DFT results

| formula | space group | system | expt. | functional | volume [Å³/atom] |
|---|---|---|---|---|---|
| CaZnFe4O8 | R3m | -1.5% uniaxial strain along [1-100] | - | rigid-ion Morse (force field) | 10.8 |
| rhombohedral NiCoNb2Si2 | R-3m | - | - | vdW-DF-cx | 15.2 |
| CsCl-type iron rhodium | - | -4.5% isotropic strain within the (001) plane | unstrained FeRh (Pm-3m): volume 13.41 Å³/atom (diffraction) | PET-OMat-S (machine-learned potential) | 13.4 |
| orthorhombic AlPtRhFe | Pmmm | - | - | GGA-PBEsol | 13.5 |
| monoclinic InSc2YN4 | P2/m | +0.5% axial strain in the [001] direction | - | r²SCAN | 12.6 |
| FeIrNi2 | P-3m1 | - | - | PET-OMat-S (machine-learned potential) | 12.3 |
| monoclinic Sn2Ge3Si3 | Cm | +0.8% axial strain in the [001] direction | - | LDA | 24.3 |
| TaNbC2 | C2/m | +1.6% uniaxial strain along [001] | - | PET-OMat-S (machine-learned potential) | 11.4 |
| MoSSe | P-6m2 | +2.4% biaxial strain in the (0001) plane | - | PET-OMAD-S+D3(BJ) (machine-learned potential) | 18.0 |
| rhombohedral Nb3Zr2C2N3 | R3m | -1% isotropic strain within the (11-20) plane | - | GGA-PBEsol | 11.1 |
| orthorhombic VNiCdO4 | Cmcm | - | - | PBE+U | 13.2 |
| cubic Al3GaN4 | P-43m | at p = 4 GPa | - | PET-MAD-S 1.6 (machine-learned potential) | 10.5 |
| orthorhombic GeZr3O8 | Pmm2 | - | GeZr3O8 (I-42m): volume 10.91 Å³/atom (diffraction) | SevenNet-0 (machine-learned potential) | 11.6 |
| 14H-carborundum | - | +1.6% axial strain in the [1-100] direction | unstrained SiC (P3m1): volume 10.35 Å³/atom (diffraction) | GGA-PBEsol | 10.5 |
| rhombohedral Pb4SeTe3 | R-3m | +1.5% axial strain in the [11-20] direction | - | rev-vdW-DF2 | 34.5 |
| MoSb2 | Pnnm | - | - | WC | 23.5 |
| tetragonal Ti4CuPd | P4/mmm | - | - | GGA-PBE | 18.4 |
| SiSn | Cm | - | - | GGA-PBE | 28.0 |
| orthorhombic PbSi3C2Ge2 | Cmm2 | - | - | r²SCAN | 16.9 |
| cubic Si7Ge | P-43m | +2.4% isotropic strain within the (001) plane | - | r²SCAN | 21.0 |
| tetragonal GeSn2N4 | I-42d | at p = 16 GPa | - | PET-OMat-S (machine-learned potential) | 11.9 |
| hexagonal PbPt | P63/mmc | +0.5% isotropic strain within the (10-10) plane | unstrained PbPt (P63/mmc): volume 21.49 Å³/atom (diffraction) | GGA-PBEsol | 21.9 |
| cubic strontium pyrotantalate | Fd-3m | - | Sr2Ta2O7 (Cmc21): volume 13.84 Å³/atom (diffraction) | PET-MAD-S 1.6 (machine-learned potential) | 13.7 |
| Fe4Co3Mn | P4/mmm | - | - | GGA-PBEsol | 11.0 |
| trigonal Ga2NP | P3m1 | - | - | MACE-MPA-0 (machine-learned potential) | 16.1 |
| rhombohedral SnSi4 | R3m | - | - | r²SCAN | 22.9 |
| IrNi3Si4 | Cc | - | - | PET-OMat-S (machine-learned potential) | 12.8 |
| orthorhombic CdSbSnBr | Pmmn | -1.5% axial strain in the [010] direction | - | GGA-PBEsol | 27.2 |
| monoclinic In2PAs | Pm | - | - | GFN1-xTB (tight binding) | 27.2 |
| rhombohedral AlIn4P2Sb3 | R3m | - | - | GGA-PBEsol | 29.7 |
| trigonal MoWS3Te | P3m1 | +1% isotropic strain within the (0001) plane | - | PET-OMat-S+D3(BJ) (machine-learned potential) | 19.3 |
| TaNbP2 | Cm | - | - | r2SCAN+SOC | 15.8 |